{"compound": "Ba1 O6 Te2", "space_group": "#11", "system": "La dopant on a Ba site (La_Ba), 1 in 4", "method": "r²SCAN", "computed largest energy gap near the Fermi level [eV]": 2.049, "computed energy gap between occupied and unoccupied states [eV]": 0.000}
{"compound": "Al3 As3 Ga3 P1 Sb2", "space_group": "#157", "method": "LDA", "volume [Å³/atom]": 23.6}
{"compound": "MnNiO₂ (manganese nickel oxide)", "space_group": "#123", "system": "(110) surface plane, 4.4 Å film", "method": "LDA", "remark": "not the ground state; doubtful", "net magnetic moment μ [μB/atom]": 1.51}
{"compound": "Y2In2Al3GaO12", "space_group": "R3", "method": "SevenNet-l3i5+D3(BJ) (machine-learned potential)", "formation energy [eV/atom]": -2.60}
{"compound": "ZrSiC2", "space_group": "R3m", "system": "neutral O interstitial, 64-atom cell, from the pure elements", "method": "r²SCAN+D3(BJ)", "E_f [eV]": -2.76}
{"compound": "OsO3", "space_group": "Pm-3m", "system": "N substituting for O, 1 in 24", "method": "GGA-PBE", "density of states within about 0.4 eV of the Fermi energy [states/eV per atom]": 0.363}
{"compound": "Ba₂LaRuO₆ (barium lanthanum ruthenium oxide)", "space_group": "#148", "method": "GGA-PBEsol", "net magnetic moment μ [μB/atom]": 0.30}
{"compound": "Pd", "method": "PW91", "volume [Å³/atom]": 15.2, "measured": "volume 14.75 Å³/atom (diffraction)"}
{"compound": "ordered MgSn₀.₂₅Ge₀.₂₅Si₀.₅N₂", "space_group": "#1", "method": "GGA-PBEsol", "lattice constant a [angstrom]": 5.161, "length of lattice vector b [angstrom]": 5.494, "unit-cell edge length c [angstrom]": 6.607}
{"compound": "AgI-IV", "system": "freestanding sheet, 1 layer", "method": "PBE+D3(BJ)", "E_vac − E_CBM [eV]": 3.60}
{"compound": "Ba₂ZrNbO₆ (barium zirconium niobium oxide)", "space_group": "#123", "system": "neutral Ba-site vacancy (V_Ba), 30-atom cell", "method": "GGA-PBEsol", "average outward breathing displacement of the defect's nearest neighbours [angstrom]": 0.083, "maximum host-atom displacement Δr_max [angstrom]": 0.162}
{"compound": "2H-CuInO₂", "space_group": "#194", "method": "LDA", "remark": "doubtful: it includes the strain energy of another functional's geometry", "formation energy [eV/atom]": -1.37}